First-principles data

HSE06 gives trigonal In$_4$NSb$_3$ (P3m1, trigonal) a mean atomic volume of 29.8 Å³/atom. r2SCAN predicts that hexagonal SrAg$_2$Al$_3$ (P6/mmm, hexagonal) has a ρ(300 K) of 11.2 uOhm cm. r2SCAN gives tetragonal CuPt$_4$ (I4/m, tetragonal) (under biaxial strain of +1.6% in the (001) plane, other dimensions fixed) (remark: without LO-TO splitting) a highest optical phonon frequency at Γ of 167 cm-1. r2SCAN gives tetragonal Ge$_3$Si$_2$C (I$\bar{4}$m2, tetragonal) ((001) in-plane biaxial strain of +0.5%) an a of 3.715 angstrom, a lattice parameter c of 15.76 angstrom, a density ρ of 4.367 g/cm3, a mean nearest-neighbour (NN) spacing of 2.244 angstrom, a minimum first-shell distance around C of 2.144 angstrom and a longest center-to-vertex distance in the C coordination polyhedron of 2.144 angstrom. optB86b-vdW gives triclinic B$_5$P$_2$AsBiSb (P1, triclinic) a mean atomic volume of 14.8 Å³/atom. PBEsol gives tetragonal AlSb (P4$_2$/mnm, tetragonal) a mean atomic volume of 30.9 Å³/atom. Experimentally, AlSb (F-43m) has a volume of 28.86 Å³/atom (diffraction). HSE06 gives PbTe (P63/mmc) (-1.6% uniaxial strain along [11-20]) a calculated band gap of 0.44 eV. When unstrained PbTe (phase not stated) is measured, the band gap is 0.31 eV (298 K, direct, at L point). r2SCAN gives B19 TiAu a magnetic moment of 0.57 μB per atom. r2SCAN+SOC predicts that Y2LaGaN (P4/mmm) has a N(E) within ~0.2 eV of E$_F$ of 0.388 states/eV per atom. HSE06 gives GaSc3N4 (R-3m) a calculated band gap of 1.54 eV. PET-OMat-S (machine-learned potential) predicts that tetragonal KNa$_3$O$_2$ (P$\bar{4}$m2, tetragonal) (remark: without LO-TO splitting) has a highest optical phonon frequency at Γ of 319 cm-1. r2SCAN gives Sr5SeS3Te (Cm) an average bond length from Se to its 6 closest atoms of 3.132 angstrom and an average bond length from S to its 6 closest atoms of 3.083 angstrom.